With DFT-PBEsol, we obtain for orthorhombic titanium nickel phosphide TiNiP in Pnma a ΔE_f of -1.2 eV atom⁻¹. With r²SCANh, we obtain for NaLa3ZnO6 in R-3c a ΔE_f of -2.9 eV atom⁻¹. Calculations on rhombohedral Cs3As2Cl9 in R3m with r²SCAN+rVV10 yield a ΔE_f of -1.6 eV atom⁻¹. With DFT-PBE, we obtain for Al3P3N8 in R-3m a ΔE_f of -0.6 eV atom⁻¹. With r²SCAN+U, we obtain for trigonal cesium manganese oxide Cs2Mn5O9 in P-3m1 a ΔE_f of -1.9 eV atom⁻¹. With r²SCAN+rVV10, we obtain for GeH3AsO6 in P1 a ΔE_f of -1.3 eV atom⁻¹. With r²SCAN+U, we obtain for Fe2SbO6 in P42/mnm a ΔE_f of -1.5 eV atom⁻¹. With DFT-r2SCAN, we obtain for orthorhombic RbBePO4 in Pna2_1 a ΔE_f of -2.7 eV atom⁻¹. Calculations on rhombohedral potassium lanthanum bismuth telluride K2LaBiTe4 in R-3m with HSE06+D3 yield a ΔE_f of -1.2 eV atom⁻¹. Calculations on monoclinic Cs2MnP2O7 in Cm with r²SCAN+U yield a ΔE_f of -2.5 eV atom⁻¹. Calculations on tetragonal thallium iron chloride Tl4Fe3Cl12 in I4/m with r²SCAN+U+rVV10 yield a ΔE_f of -1.1 eV atom⁻¹. With DFT-r2SCAN, we obtain for kappa-Al2O3 a ΔE_f of -3.3 eV atom⁻¹. When Al2O3 (Pna21) is measured, the formation enthalpy is -1662 kJ/mol, or -3.445 eV/atom (κ, 298.15 K). Calculations on Hf3Ni3Bi4 in I-43d with DFT-r2SCAN yield a ΔE_f of -0.2 eV atom⁻¹. With DFT-r2SCAN, we obtain for trigonal tungsten rhenium carbide WRe2C in P3m1 a ΔE_f of 0.0 eV atom⁻¹. With DFT-PBE, we obtain for La2Au7Sb3 in P321 a ΔE_f of -0.5 eV atom⁻¹. With DFT-r2SCAN, we obtain for hexagonal Rb-Au compound RbAu5 in P6/mmm a ΔE_f of -0.2 eV atom⁻¹. Calculations on hexagonal zirconium iron silicide Zr2Fe3Si in P6_3/mmc with DFT-PBE yield a ΔE_f of -0.5 eV atom⁻¹. Calculations on Na2Cd(CO3)2 in R-3 with DFT-r2SCAN yield a ΔE_f of -1.7 eV atom⁻¹. With DFT-r2SCAN, we obtain for chabazite-type AlPO4 a ΔE_f of -2.8 eV atom⁻¹. In the lab, AlPO4 (phase not stated) shows a formation enthalpy of -1733.8 kJ/mol (single crystal, 298 K). With DFT-r2SCAN, we obtain for cubic RhAsS in F-43m a ΔE_f of -0.2 eV atom⁻¹. Calculations on Cs3LiBS4 in C2/m with DFT-PBE yield a ΔE_f of -1.0 eV atom⁻¹. With DFT-PBE, we obtain for trigonal Li-Al compound Li8Al in P-3m1 a ΔE_f of 0.0 eV atom⁻¹. Calculations on monoclinic potassium copper iron sulfide KCuFeS2 in Cm with DFT-r2SCAN yield a ΔE_f of -0.8 eV atom⁻¹. Calculations on Mn3GaO6 in Ia-3 with r²SCAN+U yield a ΔE_f of -2.1 eV atom⁻¹. Calculations on monoclinic sodium bismuth manganese telluride Na2Bi2MnTe5 in P2/m with DFT-r2SCAN yield a ΔE_f of -0.5 eV atom⁻¹. Calculations on monoclinic Y-Ni-Cd compound Y11Ni6Cd2 in Cm with DFT-r2SCAN yield a ΔE_f of -0.3 eV atom⁻¹. Calculations on orthorhombic RhAsSe in Pca2_1 with DFT-r2SCAN yield a ΔE_f of -0.7 eV atom⁻¹. With BEEF-vdW, we obtain for orthorhombic lithium silver manganese sulfide LiAgMnS2 in I2_12_12_1 a ΔE_f of -0.7 eV atom⁻¹. With DFT-HSE06, we obtain for CsRbGeF6 in P3m1 a ΔE_f of -2.9 eV atom⁻¹. With DFT-r2SCAN, we obtain for orthorhombic calcium tungsten oxide CaW2O7 in Cmc2_1 a ΔE_f of -2.6 eV atom⁻¹. With DFT-PBE, we obtain for orthorhombic La-Zn compound LaZn4 in Cmcm a ΔE_f of -0.3 eV atom⁻¹. As measured, it has a formation enthalpy of -162 kJ/mol (give or take 0.031, at 298 K, by solution calorimetry in tin). Calculations on hübnerite (MnWO4) with r²SCAN+U yield a ΔE_f of -2.3 eV atom⁻¹. In experiments on MnWO4 (P2/c), the formation enthalpy is -1305 kJ/mol (monoclinic, 298 K).